Co3Sn2S2 (R-3m): theory against experiment

### Volume
| source | value | notes |
|---|---|---|
| PBE | 15.78 Å³/atom | calculated |
| AM05 | 14.91 Å³/atom | calculated |
| rev-vdW-DF2 | 15.47 Å³/atom | calculated |
| HSEsol | 15.56 Å³/atom | calculated |
| SevenNet-l3i5 (machine-learned potential) | 15.79 Å³/atom | calculated |
| LDA | 14.71 Å³/atom | calculated |
| r²SCAN | 15.43 Å³/atom | calculated |
| HSE06 | 16.36 Å³/atom | calculated |
| PBEsol | 14.98 Å³/atom | calculated |
| BEEF-vdW | 16.07 Å³/atom | calculated |
| MACE-MPA-0 (machine-learned potential) | 15.55 Å³/atom | calculated |
| PBE0 | 16.3 Å³/atom | calculated |
| r²SCANh | 16.15 Å³/atom | calculated |
| rVV10 | 16.24 Å³/atom | calculated |
| measured | 15.54 Å³/atom | diffraction |

### Band gap
| source | value | notes |
|---|---|---|
| LDA | 0.00 eV | calculated |
| LAK | 0.00 eV | calculated |
| PBE | 0.00 eV | calculated |
| PBE+rVV10L+U | 0.00 eV | calculated |
| r²SCAN | 0.00 eV | calculated |
| TASK | 0.00 eV | calculated |
| BLYP | 0.00 eV | calculated |
| vdW-DF2 | 0.00 eV | calculated |
| optB88-vdW | 0.00 eV | calculated |
| PBEsol | 0.00 eV | calculated |
| the study of a magnetic slab (r²SCAN) | 0.22 eV | calculated |
| measured | 0 eV | a metal, no gap |

### Lattice constant a
| source | value | notes |
|---|---|---|
| MS2 | 5.359 Å | calculated |
| r²SCAN | 5.361 Å | calculated |
| LDA | 5.242 Å | calculated |
| PBE0 | 5.451 Å | calculated |
| vdW-DF2 | 5.634 Å | calculated |
| OFR2 | 5.326 Å | calculated |
| PBE | 5.387 Å | calculated |
| vdW-DF3-opt2 | 5.348 Å | calculated |
| HSE06 | 5.456 Å | calculated |
| PBEsol | 5.291 Å | calculated |
| revPBE+D3 | 5.28 Å | calculated |
| BLYP | 5.559 Å | calculated |
| PBE+U | 5.512 Å | calculated |
| HSEsol | 5.36 Å | calculated |
| measured | 5.375 Å | shandite, X-ray diffraction |
| measured | 5.371 Å | rhombohedral |

### Net moment
| source | value | notes |
|---|---|---|
| r²SCANh | 0.429 μB/atom | calculated |
| PBE | 0.143 μB/atom | calculated |
| rVV10 | 0.143 μB/atom | calculated |
| LDA | 0.105 μB/atom | calculated |
| PBEsol | 0.135 μB/atom | calculated |
| PBE0 | 0.429 μB/atom | calculated |
| r²SCAN0 | 0.429 μB/atom | calculated |
| HSE06 | 0.143 μB/atom | calculated |
| BEEF-vdW | 0.143 μB/atom | calculated |
| optB86b-vdW | 0.143 μB/atom | calculated |
| AM05 | 0.133 μB/atom | calculated |
| optB88-vdW | 0.143 μB/atom | calculated |
| PBE+D3 | 0.143 μB/atom | calculated |
| r²SCAN | 0.143 μB/atom | calculated |
| measured | 0.1412 μB | saturation moment per atom, single crystal, 50 K, saturation magnetisation from M-H loop |
| measured | 0.124 μB | saturation moment per atom, shandite, single crystal |
| measured | 0.13 μB | saturation moment per atom, shandite |

### Density
| source | value | notes |
|---|---|---|
| PBE | 7.19 g/cm³ | calculated |
| PBEsol | 7.574 g/cm³ | calculated |
| r²SCAN | 7.36 g/cm³ | calculated |
| measured | 7.25 g/cm³ | rhombohedral, 298 K, calculated from X-ray cell |
| measured | 7.29 g/cm³ | rhombohedral, 123 K, calculated from X-ray cell |
| measured | 7.23 g/cm³ | rhombohedral, calculated from lattice parameters |

### Lattice constant c
| source | value | notes |
|---|---|---|
| LDA | 12.85 Å | calculated |
| r²SCANh | 13.24 Å | calculated |
| HSE06 | 13.32 Å | calculated |
| revPBE+D3 | 12.93 Å | calculated |
| r²SCAN | 13.02 Å | calculated |
| PBE | 13.16 Å | calculated |
| OFR2 | 12.97 Å | calculated |
| PBE+D3 | 12.99 Å | calculated |
| r²SCAN+D3 | 12.94 Å | calculated |
| MS2 | 13.11 Å | calculated |
| r²SCAN0 | 13.37 Å | calculated |
| PBE0 | 13.3 Å | calculated |
| B3LYP | 13.54 Å | calculated |
| PBEsol | 12.98 Å | calculated |
| measured | 13.17 Å | shandite, hexagonal setting, powder XRD |